Computed values

With HSE06 hybrid DFT, we obtain for monoclinic Ga2Se3 (+1% uniaxial strain along [001]) a computed band gap of 2.11 eV. In the lab, unstrained Ga2Se3 (β, Cc) shows a band gap of 2.04 eV (77 K, indirect, electroabsorption).
With r2SCAN meta-GGA, we obtain for In2Lu6O in #225 (+2% biaxial strain in the (001) plane) a volume of 23.7 Å³ per atom.
Calculations on CuAu in #221 (+2.4% biaxial strain in the (001) plane) with CHGNet 0.3.0 (machine-learned potential) yield a volume of 14.9 Å³ per atom. Measurements on unstrained CuAu (P4/mmm) find a volume of 14.39 Å³/atom (diffraction).
Calculations on Al3Zn5La2 in #115 (at 3 GPa) with r2SCAN meta-GGA (remark: doubtful) yield a density of states within about 0.2 eV of the Fermi level of 0.362 states/eV per atom.
Calculations on Pt5Pd in #12 (-1.5% uniaxial strain along [010]) with r2SCAN meta-GGA yield a lattice constant a of 12.22 Å, a lattice constant b of 2.738 Å, a lattice constant c of 5.594 Å, a density of 19.71 g/cm³, a mean distance to the nearest neighbour of 2.738 Å and a shortest distance from Pt to its first shell of neighbours of 2.738 Å.
Calculations on Ni2CoFe5 in #139 (-1% biaxial strain in the (001) plane) with MEAM (force field) yield a volume of 11.5 Å³ per atom.
Calculations on C4H16Cl6N2Pt in #71 (-0.8% uniaxial strain along [100]) with mBEEF yield a computed smallest direct gap of 2.500 eV.
Calculations on WMoNb2Se10 in #115 with HSE06 hybrid DFT (remark: doubtful: it includes the strain energy of another functional's geometry) yield a formation energy of -0.21 eV per atom.
With MS-PBEl, we obtain for CoGe in #194 (started as wurtzite) a density of states within about 0.2 eV of the Fermi level of 0.882 states/eV per atom and a mean Fermi velocity of 3.403 10⁵ m/s.
Calculations on C2N2 in #61 with r2SCAN+D3(BJ) yield a hole mass (harmonic mean over directions) of 2.854 m_e.
With vdW-DF2, we obtain for Hg4CdTe5 in #82 a bulk modulus of 27 GPa.
Calculations on TlY2CsSe4 in #187 with DFT-LDA (remark: doubtful: it includes the strain energy of another functional's geometry) yield a formation energy of -1.56 eV per atom.
Calculations on AuAgLa6O12 in #12 with GGA-PBEsol yield a volume of 15.1 Å³ per atom.
Calculations on Cu2AgTi in #25 with r2SCAN meta-GGA yield a density of states within about 0.2 eV of the Fermi level of 0.468 states/eV per atom.
With PET-OMat-S (machine-learned potential), we obtain for Ge7Se6Te in #12 a volume of 23.4 Å³ per atom.
Calculations on PtYb in #221 (-1.2% biaxial strain in the (111) plane) with r2SCAN meta-GGA yield a density of 15.20 g/cm³.